[r2SCAN] monoclinic Ga3AsP2O12 (C2, monoclinic), (100)-plane biaxial strain: -0.8%: static relative permittivity = 5.7
[PBEsol] InAlP2 (P-4m2), +1% biaxial strain in the (001) plane: static relative permittivity = 12.3
[LDA] tetragonal CaFCl (P4/nmm, tetragonal), (001)-plane biaxial strain: -0.75%: static relative permittivity = 9.1
[r2SCAN] rhombohedral ordered In0.4Ga0.2Al0.4P (R3m, rhombohedral), +3.6% uniaxial deformation along [1-100], cell otherwise fixed (remark: doubtful): static relative permittivity = 11.6
[LDA] B1 LiCl, +3% (111) biaxial strain, out-of-plane dimension fixed: static relative permittivity = 13.4 [measured: unstrained LiCl (NaCl structure, Fm-3m): static permittivity = 11.89 (300 K, 500 Hz to 20 MHz)]
[PBEsol] monoclinic ordered In0.25Ga0.25Al0.5N (Cm, monoclinic): static relative permittivity = 10.1
[PBEsol] double perovskite Ba2MgWO6 (Fm-3m), -0.8% biaxial strain in the (001) plane: static relative permittivity = 20.8 [measured: unstrained Ba2MgWO6 (perovskite, Fm-3m): static permittivity = 20 (ceramic, microwave frequency)]
[PBE] ScLuO3 (P3m1): static relative permittivity = 24.5
[PBE+D3(BJ)] wurtzite AlN, (10-10)-plane biaxial strain: +1.6%: static relative permittivity = 8.7 [measured: unstrained AlN (P63mc): static permittivity = 8.8 (at 10 GHz)]
[PBE] defect chalcopyrite CdGa2Se4: static relative permittivity = 11.1 [measured: static permittivity = 9.7 (in the basal plane)]
[PBE] trigonal ordered Mg0.5Zn0.5O (P3m1, trigonal), -3% uniaxial deformation along [0001], cell otherwise fixed: static relative permittivity = 7.6
[PBEsol] smithsonite (ZnCO3) (R-3c, rhombohedral), uniaxial [0001] strain of -2.4%: static relative permittivity = 10.0 [measured: unstrained ZnCO3 (R-3c): static permittivity = 9.58 (powder, coaxial line at 900 MHz)]